Computed values

europium sulphide (EuS) (Fm-3m) / MACE-MPA-0 (machine-learned potential) / E_f: -2.17 eV/atom [experimental value: formation enthalpy = -443.5 kJ/mol]
Mg6TeSe5 (P31m) / MACE-MPA-0 (machine-learned potential) / E_f: -1.20 eV/atom
LiNaCs2H4O4 (Cm) / PBE (remark: doubtful: it includes the strain energy of another functional's geometry) / E_f: -1.28 eV/atom
BiFeI (Pmn21) / PET-OMat-S (machine-learned potential) / E_f: 0.16 eV/atom
LaPdPt4 (Cmmm) / PET-OMat-S (machine-learned potential) / E_f: -0.74 eV/atom
AlScIn4N6 (P3m1) / PET-MAD-S 1.6 (machine-learned potential) / E_f: -0.61 eV/atom
WTaSe4 (C2/m) / LDA (remark: doubtful: it includes the strain energy of another functional's geometry) / E_f: -0.66 eV/atom
MgBaNa2PNO8 (P3) / PBE / E_f: -1.91 eV/atom
2H-tantalum disulphide, two-dimensional crystal, 1L / PBEsol (remark: doubtful: it includes the strain energy of another functional's geometry) / E_f: -1.12 eV/atom
BiPtHf (I4mm) / r²SCAN (remark: doubtful: it includes the strain energy of another functional's geometry) / E_f: -0.51 eV/atom
ordered W0.5Mo0.5S2 (C2/m), two-dimensional crystal, 1L / PBE+D3(BJ) / E_f: -0.90 eV/atom
Ti3CN2 (Immm) / PBE (remark: doubtful: it includes the strain energy of another functional's geometry) / E_f: -1.52 eV/atom
TiHfN (Cmmm) / rev-vdW-DF2 (remark: doubtful: it includes the strain energy of another functional's geometry) / E_f: -1.46 eV/atom
YInGeMoS8 (I-4m2) / SevenNet-0 (machine-learned potential) / E_f: -0.57 eV/atom
OsCaSrH6 (F-43m) / SCAN (remark: doubtful: it includes the strain energy of another functional's geometry) / E_f: -0.69 eV/atom
gamma titanium monoaluminide / AM05 (remark: doubtful: it includes the strain energy of another functional's geometry) / E_f: -0.41 eV/atom [experimental value: formation enthalpy = -72.7 kJ/mol]
PtSnS2Se2 (Pm), two-dimensional crystal, 1L / r²SCAN+rVV10 / E_f: -0.42 eV/atom
MoW2Si3Ge3 (C2) / LDA / E_f: -0.20 eV/atom
Ni5Pt2 (R-3m) / PBEsol / E_f: 0.03 eV/atom
Cu2Pt2TeS3 (I4/mmm) / r²SCAN / E_f: -0.05 eV/atom
Ge2Sc2S5 (P-3m1), two-dimensional crystal, 1L / rev-vdW-DF2 / E_f: -1.24 eV/atom
YLuSi2O7 (C2) / SevenNet-l3i5 (machine-learned potential) / E_f: -3.25 eV/atom
Al2CuMg (Cmcm) / LDA (remark: doubtful: it includes the strain energy of another functional's geometry) / E_f: -0.18 eV/atom [experimental value: formation enthalpy = -63.22 kJ/mol]
InGaS3 (R-3) / PBEsol / E_f: -0.58 eV/atom